[PET-MAD-S 1.6 (machine-learned potential)] NiPd3Ti2Ge3 [Amm2]: average volume per atom = 15 Å³/atom
[r2SCAN+D3(BJ)] VHf2S6 [R-3], P = 3 GPa (remark: doubtful: the run may have ended in a false, metastable or unconverged electronic or spin state): lattice parameter along the a axis = 6.029 Å, lattice constant c = 16.56 Å, D_calc = 5.737 g/cm³, ⟨d_NN⟩ = 2.420 Å, change in cell volume = -5.984 %
[PET-OMAD-S (machine-learned potential)] Hg5CdS5Se [P3m1]: ΔH_f = -0.3 eV per atom
[r2SCAN+D3(BJ)] C16H2Br2F10N4 [P-1], at 4 GPa: average volume per atom = 10 Å³/atom; vs lab value: C16H2Br2F10N4 (P-1) at ambient pressure: volume 12.45 Å³/atom (100 K, diffraction)
[r2SCAN] ordered K0.5Na0.5SrCl3 [R3], +2.25% [11-20] uniaxial strain: average volume per atom = 31 Å³/atom
[r2SCAN] CSi4 [Imm2]: average volume per atom = 16 Å³/atom
[HSE06+D3] C8H8ClNO6 [P-1], P = 6 GPa: computed VBM–CBM gap = 3.2 eV
[LDA] C11b niobium disilicide, [100], [001] shear strain component = +2.25%: electronic density of states near the Fermi level (within about 0.2 eV) = 0.317 states/eV per atom, Fermi-surface average of v_F = 6.714 10⁵ m/s, total energy per atom referenced to zero strain = 4.159 meV/atom, shear stress = 4.231 GPa
[rev-vdW-DF2] Mn2PtPdNi2 [P4/mmm]: electronic density of states near the Fermi level (within about 0.2 eV) = 1.039 states/eV per atom, electron spin polarization in an energy window around E_F = -22.01 %, maximum atom-resolved spin moment = 3.570 μB
[PBEsol] GaAu5P [P4/mmm] (remark: without LO-TO splitting): highest Γ-point phonon frequency = 202 1/cm
[PBEsol] TiHf2Ge2 [P4/mbm]: electronic density of states near the Fermi level (within about 0.2 eV) = 0.855 states/eV per atom, shear modulus (VRH average) = 94.35 GPa, E_Hill = 232.8 GPa, single-crystal elastic constant C11 = 267.1 GPa, single-crystal elastic constant C12 = 77.26 GPa, single-crystal elastic constant C13 = 99.56 GPa
[r2SCAN] AlIrBaO6 [P-31c]: ΔH_f = -1.9 eV per atom
[optB88-vdW+SOC] FePd2Ni [P4/mmm]: magnetization M = 1.1 μ_B/atom
[r2SCAN] MnSc3Mg2S8 [R-3m], P = 2 GPa: magnetization M = 0.3 μ_B/atom
[PBEsol+D3] AlGa2In3P6 [Pm], [010], [100] shear strain component = +2.25%: effective mass of electrons = 0.10 m₀
[SevenNet-0 (machine-learned potential)] ZrCo6P4 [P-6m2]: minimum optical phonon frequency ω_min at the Γ point (imaginary modes negative) = 94.98 1/cm
[PBEsol] HgPb3SSe3 [Cm]: minimum optical phonon frequency ω_min at the Γ point (imaginary modes negative) = 24.45 1/cm
[SCAN] AgPt4Sr2Sb3 [P-4m2], -3% [001] uniaxial strain (remark: doubtful): electronic density of states near the Fermi level (within about 0.2 eV) = 0.344 states/eV per atom
[r2SCAN] PtNbTi2 [Ama2]: ΔH_f = -0.7 eV per atom
[SOGGA] IrRh2Co2Cu3 [Fmmm] (remark: doubtful: it includes the strain energy of another functional's geometry): ΔH_f = 0.2 eV per atom
[HSE06] CsH3Cd2S2O10 [C2/m], at the lattice parameters of CsH3Cu2S2O10: computed lowest direct bandgap = 5.193 eV
[PBEsol] MgGa2O4 (magnesium gallate) [Pnma] (remark: doubtful): hole effective mass (harmonic mean over directions) = 5.141 m₀
[PBEsol] Cr2Ta5 [R-3m], under biaxial strain of +0.75% in the (0001) plane: average volume per atom = 16 Å³/atom
[LDA+U] NbOBr3 (niobium oxytribromide) [Aem2] (remark: doubtful): hole effective mass (harmonic mean over directions) = 1.781 m₀
[PBEsol] Zn6InO8 [Fm-3m]: average volume per atom = 14 Å³/atom
[mBJ] SnSi2O6 [C222] (remark: doubtful): hole effective mass (harmonic mean over directions) = 2.551 m₀
[PBEsol] ordered AgIn0.5Ga0.5S2 [P-3m1]: single-crystal elastic constant C33 = 241.4 GPa, single-crystal elastic constant C44 = 1.55 GPa, ν_VRH = 0.406
[rev-vdW-DF2] Bi8Te3 [R-3m]: average volume per atom = 35 Å³/atom
[PBEsol+D3] Kr [Fm-3m], at 1.5 GPa: computed VBM–CBM gap = 7.2 eV; vs lab value: Kr (solid, Fm-3m) at ambient pressure: band gap 11.7 eV (from Wannier series limit, n=2 and 3 lines, optical exciton series)
[MACE-MPA-0 (machine-learned potential)] Co5MoSi4 [P4/mmm]: minimum optical phonon frequency ω_min at the Γ point (imaginary modes negative) = 81.03 1/cm
[HSE06] CdFe2Mn [P4/mmm]: computed VBM–CBM gap = 0.0 eV
[SevenNet-l3i5 (machine-learned potential)] Ba9Te2SeC9 [P-62m]: single-crystal elastic constant C44 = 12.85 GPa, ν_VRH = 0.342, longitudinal sound velocity v_l (polycrystalline) = 3.171 km s⁻¹, transverse elastic wave velocity in the polycrystal = 1.553 km s⁻¹, Debye temperature from elastic constants = 169.1 K